crystal, space group, case, method, remark, result, experiment
face-centered cubic Pd, -, +1.5% biaxial strain parallel to (001), r²SCAN, -, basal-plane ρλ 4.372 10⁻¹⁶ Ω m²; ρλ along the c-axis 4.453 10⁻¹⁶ Ω m²; E(ε) − E(0) 2.214 meV per atom; direction-averaged in-plane stress σ_ip (positive for tension) 1.361 GPa, -
HfSiC2, P-4m2, +1% biaxial strain in the (001) plane, r²SCAN, -, E(ε) − E(0) 2.275 meV per atom; direction-averaged in-plane stress σ_ip (positive for tension) 2.755 GPa, -
rock salt TiN, -, -, MACE-MPA-0 (machine-learned potential), -, V/N 9.5 Å3/atom, volume 9.49 Å³/atom (diffraction)
LaCuAs2, P4/nmm, -, PBEsol, -, D(E) averaged from about 0.2 eV below to about 0.2 eV above E_F 0.259 states/eV per atom, -
zinc blende GaP, -, -, PBE, -, directionally averaged hole effective mass (harmonic mean) 0.214 m0, hole mass 0.67 m_e (sphalerite)
cubic ReO3, -, -2.4% biaxial strain parallel to (001), PBE, -, Fermi-surface average of v_F 9.133 10⁵ m/s; E(ε) − E(0) 35.73 meV per atom; direction-averaged in-plane stress σ_ip (positive for tension) -18.70 GPa, -
calcite LuBO3, -, -, PBE, -, directionally averaged hole effective mass (harmonic mean) 1.335 m0, -
2H-MoSSe, -, +2% biaxial strain parallel to (0001), GFN1-xTB (tight binding), doubtful: it relaxed to a cell whose proportions differ from the given one's by over 8%, V/N 19.6 Å3/atom, -
CaMg2Sb2, P-3m1, under an applied pressure of 2 GPa, PBEsol, -, a-axis length 4.584 angstrom; c-axis length 7.330 angstrom; ρ_calc 4.135 g/cm³; average nearest-neighbor distance 2.883 angstrom; distance from antimony to the closest atom in its first coordination shell 2.811 angstrom; maximum distance from Sb to its first-shell neighbors 3.174 angstrom, "CaMg2Sb2 (Al2CaSi2 type, P-3m1) at ambient pressure: density 3.95 g/cm³ (direct density measurement); CaMg2Sb2 (P-3m1) at ambient pressure: a = 4.649, c = 7.561 Å (polycrystal, powder X-ray diffraction)"
A-type La2O3, -, -, LDA, -, calculated band gap 3.73 eV, band gap 5.5 eV (optical edge)
Ba3PbF8, Pm-3m, -, PBEsol, doubtful, V/N 18.6 Å3/atom, -
fluorite-type SrF2, -, +1.5% biaxial strain parallel to (110), PBEsol, -, ρ_calc 4.276 g/cm³; average nearest-neighbor distance 2.497 angstrom; distance from strontium to the closest atom in its first coordination shell 2.497 angstrom; maximum distance from Sr to its first-shell neighbors 2.527 angstrom; strain perpendicular to the (110) plane -1.269 %, "unstrained SrF2 (CaF2 type, Fm-3m): density 4.28 g/cm³ (powder, 301 K, X-ray diffraction)"
Ca3BN3, P4/mmm, -1.2% biaxial strain parallel to (001), PBEsol, -, Hill shear modulus 30.31 GPa; Young's modulus (Voigt–Reuss–Hill average) 82.10 GPa; elastic stiffness constant C11 190.7 GPa; elastic stiffness constant C12 50.47 GPa; elastic stiffness constant C13 53.34 GPa, -
alpha-Al, -, -, PBEsol, -, D(E) averaged from about 0.2 eV below to about 0.2 eV above E_F 0.391 states/eV per atom; Fermi-surface average of v_F 14.93 10⁵ m/s; Hill shear modulus 34.78 GPa; Young's modulus (Voigt–Reuss–Hill average) 91.59 GPa; elastic stiffness constant C11 122.3 GPa; elastic stiffness constant C12 63.61 GPa, "shear modulus 25 GPa, Young's modulus 69 GPa (bulk), C11 108.2 GPa (single crystal, 293 K, isothermal), C12 61 GPa (fcc, single crystal)"
ordered InP0.75Sb0.25, P-43m, -, PBEsol, -, V/N 27.6 Å3/atom, -
zinc blende AlP, -, -, PBE, -, directionally averaged hole effective mass (harmonic mean) 0.336 m0, -